cubic titanium (space group No. 225) by r²SCAN → average volume per atom 17.3 Å³ per atom; vs experiment: Ti (P63/mmc): volume = 17.66 Å³/atom (diffraction)